With r2SCAN+rVV10, we obtain for orthorhombic HgCs₂Br₃Cl (Pnma, No. 62) a crystallographic density D_x of 4.59 g cm⁻³, an energy relative to competing phases of 23 meV atom⁻¹ and a cohesive energy per atom of 2.65 eV/atom. With r2SCAN+rVV10, we obtain for the (110) facet of orthorhombic LaC₂ (Immm, No. 71) a surface energy per unit area of 1.2 J/m2. Calculations on monoclinic Li₅SiSb₄ (C2/m, No. 12) with r2SCAN yield an elastic shear modulus of 15 GPa and a Young's modulus E of 39 GPa. Calculations on Mg8Ni3Mn2O13 (P1) (temperature: 300) with HSE06 yield a fraction of the scattering of heat-carrying phonons arising from four-phonon (4ph) processes in an HSE06 Boltzmann transport calculation at 300 K of 4.0 % and a phonon MFP at 50% of cumulative κ_L at 300 K from the HSE06 Boltzmann transport equation of 76.4 nm. Calculations on beta1-Cu3Al (Fm-3m) with r2SCAN yield a ΔR between polarizations at 555 nm of 0 points. Calculations on orthorhombic HfSi₂O₃N₂ (Pbam, No. 55) with HSE06 yield a calculated smallest valence-to-conduction band separation at the same k-point of 3.76 eV and a calculated fundamental gap including spin–orbit effects of 3.21 eV. Calculations on inverse Heusler NiFe₂Si (double counting: fixed, bands: r2scan, kelvin: 600) with r2SCAN+DMFT at 600 K with a fixed double counting yield a relative resistivity variation (assumed scattering rate 1/τ → 0.1/τ) of 1 %, a S²σ (paramagnetic, DMFT, T = 600 K) of 3.6 μW/(cm K²) and a paramagnetic DMFT electronic thermal conductivity at 600 K of 9.5 W m⁻¹ K⁻¹. With r2SCAN+rVV10, we obtain for hexagonal Mo₇CrTe₁₆ (P-6m2, No. 187) a crystallographic density D_x of 7.43 g cm⁻³, an energy relative to competing phases of 39 meV atom⁻¹ and a cohesive energy per atom of 3.85 eV/atom. With r2SCAN, we obtain for the (100) facet of orthorhombic SnBaGe (Pnma, No. 62) a surface energy per unit area of 0.4 J/m2. Calculations on tetragonal Al₆NbZr (P4/mmm, No. 123) with r2SCAN yield a bulk modulus of 122 GPa. Calculations on orthorhombic Li₃Na₃As₂ (Cmce, No. 64) with r2SCAN yield an average volume per atom of 20 Å³ per atom. With r2SCAN+rVV10, we obtain for tetragonal ScSbSe₂S (I4/m, No. 87) a magnetic moment of 0.0 μ_B/atom. With HSE06, we obtain for orthorhombic Ti₂PoO₆ (Pbcn, No. 60) an ion-clamped dielectric constant of 6.33, a frequency of the lowest-lying optic mode at the zone centre of 35 cm^-1 and a highest zone-centre vibrational frequency including the LO shift of 871 cm^-1. With r2SCAN+rVV10, we obtain for rhombohedral MgY₃LiAs₄ (R3m, No. 160) (remark: without scattering by electrons; metallic, and in good metals electrons carry most of the heat; the lattice part leaves out scattering by electrons, so may be too high) a lattice contribution to the thermal conductivity along a at 300 K (Boltzmann transport, r2SCAN functional) of 12.85 W m⁻¹ K⁻¹, a BTE-calculated b-direction phonon thermal conductivity κ_ph at 300 K in r2SCAN of 12.85 W m⁻¹ K⁻¹, a c-axis lattice thermal conductivity at 300 K from the Boltzmann transport equation with r2SCAN of 7.58 W m⁻¹ K⁻¹, an isotope-pure κ_ph at T = 300 K, averaged over directions (BTE, r2SCAN) of 11.20 W m⁻¹ K⁻¹ and a κ_L along the highest-κ direction at 300 K (r2SCAN, BTE) of 12.85 W m⁻¹ K⁻¹. Calculations on OsTe2 (Pa-3) with r2SCAN yield an average volume per atom of 22 Å³ per atom. When it is measured, the volume is 21.81 Å³/atom (diffraction). With r2SCAN+U, we obtain for BeWO4 (I41/amd) a crystallographic density D_x of 7.90 g cm⁻³ and an energy relative to competing phases of 91 meV atom⁻¹. With r2SCAN, we obtain for monoclinic MoRbBr₄ (P2₁/c, No. 14) a magnetic moment of 0.0 μ_B/atom. With r2SCAN with the coupling to phonons, we obtain for orthorhombic Sc₃C₄ (Cmcm, No. 63) (spin-orbit: if heavy) a γ (r2SCAN, with SOC correction if any) of 5.83 mJ/(mol K²). With r2SCAN+rVV10, we obtain for the (01-16) facet of trigonal LaCaNa₃N (P3m1, No. 156) a surface energy per unit area of 0.5 J/m2. Calculations on rhombohedral MoNb₂TiC₄ (R-3m, No. 166) with r2SCAN yield a crystallographic density D_x of 7.29 g cm⁻³, an energy relative to competing phases of 95 meV atom⁻¹, a cohesive energy per atom of 7.24 eV/atom and a density of states at the Fermi level of 0.36 per eV per atom. Calculations on the (10-14) facet of rhombohedral AcKS₂ (R-3m, No. 166) with r2SCAN+rVV10 yield an ionization energy of 4.8 eV. With r2SCANh, we obtain for dolomite-type BaTiB₂O₆ an average volume per atom of 12 Å³ per atom. Experimentally, it has a volume of 11.92 Å³/atom (diffraction). Calculations on nowackiite (Zn₃Cu₆As₄S₁₂) with r2SCAN+rVV10 yield a crystallographic density D_x of 4.47 g cm⁻³, an energy relative to competing phases of 30 meV atom⁻¹ and a cohesive energy per atom of 3.59 eV/atom. In experiments on Zn3Cu6As4S12 (R3), the density is 4.3 g/cm³ (nowackiite, single crystal, calculated from cell, X-ray). Calculations on rhombohedral CuNa₅Sb₂ (R-3m, No. 166) with r2SCAN yield a crystallographic density D_x of 3.31 g cm⁻³, an energy relative to competing phases of 38 meV atom⁻¹ and a cohesive energy per atom of 2.25 eV/atom.